DFT results

| formula | symmetry | case | method | remark | result | experiment |
|---|---|---|---|---|---|---|
| FrKBr₂ | R-3m | - | DFT-r2SCAN | - | m_h* (harmonic average over directions) 1.418 mₑ | - |
| Li₂BaSrP₂ | P-3m1 | - | DFT-r2SCAN | - | lattice parameter along the a axis 4.439 Å; lattice constant c 8.365 Å; crystal density 3.499 g cm⁻³; average nearest-neighbor distance 2.805 Å | - |
| Ag2Zn2In2Se5S | P1 | - | DFT-PBEsol | doubtful: it relaxed to a cell whose proportions differ from the given one's by over 8% | G_VRH 18.40 GPa; E_VRH 49.92 GPa; highest Gamma-point phonon wavenumber of the calculated cell 294.8 cm⁻¹; mixing enthalpy with respect to Cm AgZnInS₃ and Cm AgZnInSe₃ 3.407 meV per atom; ν (Hill average) 0.357; isotropic aggregate V_P 3.853 km/s | - |
| SrCuP | P6₃/mmc | on the lattice of BaCuP | DFT-PBEsol | - | DOS within ~0.2 eV of E_F 0.210 states/eV per atom | - |
| Li₃UO₄ | I4/mmm | - | HISS | - | largest local magnetic moment (spin contribution) 0.809 μB | - |
| Ge₃Pb₆C | R3m | - | PET-OMAD-S (machine-learned potential) | - | elastic constant C44 6.83 GPa; ν (Hill average) 0.401; isotropic aggregate V_P 2.524 km/s; shear sound speed (polycrystalline) 1.028 km/s; θ_D from elastic constants 110.7 K | - |
| TiGa2Al3 | P-4m2 | - | DFT-PBEsol | - | atomic volume 16.4 A^3/atom | - |
| cubic Laves phase LaPt₂ | - | - | DFT-PBEsol | without LO-TO splitting | ω_max(Γ) 208 cm⁻¹ | - |
| SrRhGa | P4/nmm | - | HISS | - | DOS within ~0.2 eV of E_F 0.133 states/eV per atom; G_VRH 31.28 GPa; E_VRH 74.06 GPa; elastic constant C11 126.8 GPa; elastic constant C12 34.85 GPa; elastic constant C13 18.49 GPa | - |
| In₄GaN₅ | R-3m | - | CAM-B3LYP | - | computed smallest direct gap 4.238 eV | Ga0.2In0.8N (alloy, P63mc): band gap 0.98 eV (film, 10 K, photoluminescence) |
| wurtzite GaN | P6₃mc | - | Tersoff (force field) | without LO-TO splitting | ω_max(Γ) 788 cm⁻¹ | highest zone-centre phonon 692 cm⁻¹ (300 K, inelastic x-ray scattering) |
| NbSi | Fm-3m | - | DFT-PBEsol | - | computed VBM–CBM gap 0.00 eV | - |
| antifluorite Rh₂As | - | - | DFT-PBEsol | without LO-TO splitting | ω_max(Γ) 252 cm⁻¹ | - |
| Ra4Sr2Se5S | C2/m | - | DFT-PBEsol | - | one-third of the trace of the high-frequency dielectric tensor 5.298; orientationally averaged refractive index in the long-wavelength limit 2.302 | - |
| Cd₃Hg₂Zn₃S₈ | P3m1 | -3% biaxial strain in the (0001) plane | DFT-PBEsol | - | computed VBM–CBM gap 0.43 eV | - |
| Zn₄S₃Te | P-4m2 | - | DFT-HSE06 | - | computed VBM–CBM gap 2.07 eV | - |
| Ta₃Nb₅Pt₂ | Amm2 | +1.2% shear strain between [010] and [100] | PET-MAD-S 1.6 (machine-learned potential) | - | lowest optical phonon frequency at Γ (imaginary shown as negative) 28.42 cm⁻¹ | - |
| W2Co3Cu | R-3m | on the lattice of Nb2Co3Cu | SevenNet-l3i5 (machine-learned potential) | - | lowest optical phonon frequency at Γ (imaginary shown as negative) -69.55 cm⁻¹ | - |
| RbIn4I5 | I4/m | +0.75% biaxial strain in the (001) plane | DFT-PBEsol | - | strain energy 0.628 meV per atom; ⟨σ_∥⟩ (tension positive) 0.318 GPa | - |
| Co₃NiAl₈ | Pm-3m | - | DFT-r2SCAN | - | computed VBM–CBM gap 0.00 eV | - |
| Ba₂IrNiO₆ | Fm-3m | +2% biaxial strain in the (001) plane | DFT-PBEsol | - | atomic volume 12.9 A^3/atom | - |
| InTe | P-6m2 | - | rVV10 | - | formation enthalpy -0.29 eV atom⁻¹ | InTe (I4/mcm): formation enthalpy -17.2 kcal/mol (298 K) |
| LiZrRhGe | F-43m | - | DFT-PBEsol | - | atomic volume 14.8 A^3/atom | - |
| Sc₂Ga₃N₅ | Imm2 | - | DFT-r2SCAN | - | computed VBM–CBM gap 2.91 eV | - |